DFT results

According to vdW-DF2, VLiMgO₄ in Cmcm (at 2.5 GPa) has a theoretical direct band gap of 3.241 eV. In the lab, VLiMgO4 (Cmcm) at ambient pressure shows a band gap of 3.43 eV (powder, UV-Vis diffuse reflectance).
At the PET-OMat-S (machine-learned potential) level, Ag₄SrSb₂ in R3̄m (under uniaxial strain of +1% in the [112̄0] direction) shows a lowest q = 0 optical phonon frequency ν_opt (minus sign if imaginary) of 40.40 cm⁻¹.
At the MVS level, AlRhF6 in R-3 (remark: doubtful) shows an electron effective mass of 4.88 m_0.
At the DFT (LDA) level, PtCoY₂C in P4/mmm shows a density of states N(E) averaged over approximately E_F ± 0.4 eV of 0.496 states/eV per atom.
At the r2SCAN+rVV10 level, CaSrGe₂Se₄ in P2/m ((001) biaxial strain, ε_∥ = +2.4%, ε_⊥ = 0) shows a theoretical direct band gap of 1.554 eV.
According to SOGGA, SnZrTiC in P6₃mc has a volume per atom of 15.9 A^3/atom.
According to SCAN+rVV10, AlCu₄Sc in F4̄3m has a density of states N(E) averaged over approximately E_F ± 0.2 eV of 0.159 states/eV per atom.
At the DFT-r2SCAN level, AlGa₃SbAs₃ in P3m1 shows a mass density of 4.984 g/cm^3, an average nearest-neighbor distance of 2.483 Å, an a-axis lattice constant of 4.080 Å, a c-axis length of 13.46 Å and a ⟨d_NN⟩ (Sb site, 4-fold coordination) of 2.587 Å.